compound & symmetry & theory & remark & formation enthalpy [eV atom⁻¹] & experiment \\
\hline
P2 Pd2 Zr1 & P-3m1 & GGA-PBEsol & - & -0.9 & - \\
Ag1 Ca1 P1 & F-43m & RPA@r2SCAN & - & -0.5 & - \\
Al3 Cu1 Ru2 & Cmmm & LDA & doubtful: it includes the strain energy of another functional's geometry & -0.6 & - \\
Ca2 Ga2 O5 & Fmmm & SCAN+rVV10 & - & -2.7 & - \\
Pd5 Ti1 Zn1 & P4/mmm & HSE & - & -0.6 & - \\
chalcostibite CuSbS$_2$ & - & SevenNet-0+D3(BJ) (machine-learned potential) & - & -0.3 & formation enthalpy -127 kJ/mol (at 298 K, by electromotive force measurements) \\
Cd1 Pt3 & P-6m2 & PET-OMat-S (machine-learned potential) & - & -0.1 & - \\
Ca1 Ge1 P1 Pd2 & I4mm & LDA & doubtful: it includes the strain energy of another functional's geometry & -0.8 & - \\
Po3 S2 Se4 & P1 & optB86b-vdW & doubtful: it includes the strain energy of another functional's geometry & -0.1 & - \\
Cd2 Cs2 Na2 Se1 Te3 & C2 & GGA-PBEsol & - & -0.8 & - \\
S3 Sn1 Sr1 & R-3c & SevenNet-0 (machine-learned potential) & - & -1.0 & - \\
Al2 Ga3 P4 Sb1 & R3m & r²SCAN & - & -0.5 & - \\
Au4 Bi1 Cd2 Sb2 Sn3 & I-42m & HSE & - & -0.1 & - \\
Al6P3AsSb2 & P3m1 & r²SCAN & - & -0.5 & - \\
C1 N1 Nb2 Ta2 & Imm2 & r²SCAN & - & -0.7 & - \\
YScGa & P4/nmm & SCAN & - & -0.5 & - \\
Mo1 S2 Te2 Zr1 & P3m1 & rVV10 & - & -0.8 & - \\
Pt3 Ti5 & P-4m2 & r2SCAN-L & - & -0.8 & - \\
Al1 B6 Nb2 & P6/mmm & HSE & - & -0.5 & - \\
BaCo2GeP & I4mm & GGA-PBEsol & - & -0.7 & - \\
Rh1 V8 & I4/mmm & r²SCAN & - & -0.2 & - \\
Au1 In2 & R-3m & LDA & doubtful: it includes the strain energy of another functional's geometry & 0.0 & Au1 In2 (Fm-3m): formation enthalpy -18 kcal/mol, or -0.26 eV/atom (298.15 K) \\
Mg2AgAlTe4 & I-42m & r²SCAN & - & -0.7 & - \\
Bi1 La1 Na2 S2 Se2 & P2/m & PET-OMat-S (machine-learned potential) & - & -1.3 & - \\